Within HSE06, a neutral Ge interstitial in SnGe3C2 [P3m1] (24-atom cell, from the pure elements) (remark: doubtful: it includes the strain energy of another functional's geometry) is found to have an E_form of 3.6 eV.
the Heusler Co2TiSi (110) surface (thickness t = 4.0 Å) was studied in PBEsol+SOC, where its density of states within about 0.2 eV of the Fermi energy equals 0.870 states/eV per atom and its highest spin magnetic moment among all atomic sites equals 0.001 μ_B.
the BiSc6Se3 (100) surface [P2_1/m] (thickness t = 10.0 Å) was studied in HSE06 (remark: doubtful: it includes the strain energy of another functional's geometry), where its E_surf equals 0.9 J/m².
CuCsF3 [I4/mcm] was studied in r2SCAN, where its density of states within about 0.2 eV of the Fermi energy equals 0.198 states/eV per atom.
Within r2SCAN+D3(BJ), Zn5PtLa6 [C2/m] is found to have a density of states within about 0.4 eV of the Fermi energy of 0.775 states/eV per atom.
BiKO2 [C2/c] was studied in HSE06, where its unit cell dimension a equals 7.905 Å, its b equals 8.215 Å, its lattice constant c equals 5.960 Å, its volumetric mass density equals 5.889 g/cm^3, its average nearest-neighbour interatomic distance equals 2.228 Å and its lattice angle β of the conventional cell equals 125.3 degrees. In the lab, it shows a = 7.831, b = 7.909, c = 5.969 Å (single crystal, single-crystal diffraction, on the paper's own axes).
Within PBEsol+DMFT, SnVSe4 [P2/m] is found to have a maximum PM-phase persistent d-shell moment of 1.013 μ_B, a max. instantaneous d moment of 2.014 μ_B and a quasiparticle mass enhancement 1/Z of 1.769.
A (001) film of InTi3 (film thickness ca. 10 Å, Miller–Bravais indices {10-10} in the hexagonal parent, Ga substitution at the outermost In positions) was studied in PBEsol, where its average nearest-neighbour interatomic distance equals 2.774 Å, its z_max − z_min of the atomic positions equals 8.604 Å and its substituent–host NN distance in the slab equals 2.723 Å.
Within r2SCAN+rVV10, an antimony-on-selenium substitution (site 1 of 3) in ordered GeS0.25Se0.75 [P2_1] (on 1 of 12 sublattice sites) is found to have a substitution energy E_sub of 1.7 eV.
Within PBEsol, the RuCs2O2Cl4 (100) surface [I4/mmm] (thickness t = 7.2 Å) is found to have an E_surf of 0.1 J/m².
the GaPtCoTi (100) surface [I-4m2] (thickness t = 3.9 Å) was studied in PET-OMat-S (machine-learned potential), where its E_surf equals 1.8 J/m².
Within PBEsol, the orthorhombic gadolinium trifluoride (100) surface (thickness t = 9.8 Å) is found to have an electron affinity χ of 3.4 eV.